DFT results

tausonite (strontium titanate), non-spin-polarized | DFT (PBE) | cell volume per atom: 12 Å3/atom [experimental value: SrTiO3 (Pm-3m): volume = 11.85 Å³/atom (diffraction)]
Ca3BN3 [P4/mmm] | HSE06 hybrid DFT | cell volume per atom: 15 Å3/atom [experimental value: volume = 14.78 Å³/atom (diffraction)]
calcite-type zinc carbonate | PBE0 | cell volume per atom: 9 Å3/atom [experimental value: volume = 9.39 Å³/atom (diffraction)]
KHgBi [P4/nmm] | r2SCAN+rVV10 | cell volume per atom: 33 Å3/atom
NbHfGe [I4/mmm, tetragonal] | r2SCAN meta-GGA | cell volume per atom: 18 Å3/atom
AuCuSeS3 [P21/m, monoclinic] | r2SCAN+rVV10 | cell volume per atom: 20 Å3/atom
TlTeS2 [C2/m, monoclinic] | DFT (PBE) | cell volume per atom: 27 Å3/atom
AlNaC4 [P42/nnm, tetragonal] | r2SCAN meta-GGA | cell volume per atom: 17 Å3/atom
LiF·2H2O [Pna21] | r2SCAN meta-GGA | cell volume per atom: 9 Å3/atom
V2K2As2O [I4/mmm, tetragonal] | r2SCAN meta-GGA | cell volume per atom: 20 Å3/atom
BaAuAs [P63/mmc] | HSEsol | cell volume per atom: 27 Å3/atom
Zn8ClO49N15 [R3, rhombohedral] | r2SCAN+rVV10 | cell volume per atom: 12 Å3/atom
chromium vanadate [I41md, tetragonal] | r2SCAN+U | cell volume per atom: 10 Å3/atom [experimental value: CrVO4 (Cmcm): volume = 11.38 Å³/atom (diffraction)]
CuPdScSi2 [I-4m2, tetragonal] | r2SCAN meta-GGA | cell volume per atom: 15 Å3/atom
tin(II) bromide [Pnma, orthorhombic] | vdW-DF-cx | cell volume per atom: 30 Å3/atom
Pt2LuB [P6222, hexagonal] | DFT (PBEsol) | cell volume per atom: 15 Å3/atom